First-principles data

Compound	Space group	Theory	Remark	Result	experimental value
Tl2YPuS4	P2/m	r2SCAN+rVV10	-	V/N 26.4 A^3/atom	-
monoclinic Ti6Rh2N	#14	r²SCAN	-	CIE 1976 lightness 74; CIE a* 3; CIELAB yellow-blue coordinate b* 2; metric chroma C*ab 4	-
monoclinic Y3Ni2Ga4	#12	r²SCAN	metallic, and in good metals electrons carry most of the heat	K/G 1.82; longitudinal wave velocity 4.87 km s⁻¹; S-wave velocity VS 2.74 km s⁻¹; average elastic wave velocity vm 3.05 km s⁻¹; Debye temperature θD 341 K; minimum lattice thermal conductivity 0.81 W/(m K)	-
Rb3KAg2H6	P-3m1	r²SCAN	-	average Bader charge of Rb 0.80 e; average Bader charge of K 0.79 e; average Bader charge of Ag -0.05 e; average Bader charge of H -0.52 e	-
monoclinic Ba2U3S9	#15	r2SCAN+rVV10	-	centroid of the occupied S 3p PDOS (E_VBM = 0) -2.53 eV	-
Ba2PoF8	Imm2	r2SCAN shifted to the HSE06 gap+SOC	-	lowest photon energy with direct absorption coefficient α_dir ≥ 1 μm⁻¹ 5.32 eV; calculated absorption onset energy minus bandgap 0.05 eV; lowest photon energy with direct absorption coefficient α_dir ≥ 10 μm⁻¹ 5.40 eV; direct absorption coefficient at 589 nm 0.00 per μm; ideal solar cell efficiency for a 0.5 μm thick absorber with direct absorption only 0.0 %	-
tetragonal Ca5AuSn4	#123	r²SCAN	-	interband imaginary permittivity ε″ at 3 eV 8.7; interband imaginary permittivity ε″ at 5 eV 6.1	-
orthorhombic Cs5Cu3I2Cl6	#63	HSE	-	calculated minimum direct band gap 3.82 eV; calculated band-gap energy (incl. SOC) 3.77 eV; calculated direct band gap with SOC 3.77 eV	optical gap = 3.74 eV (orthorhombic, 1D chain structure, single crystal, optical measurement)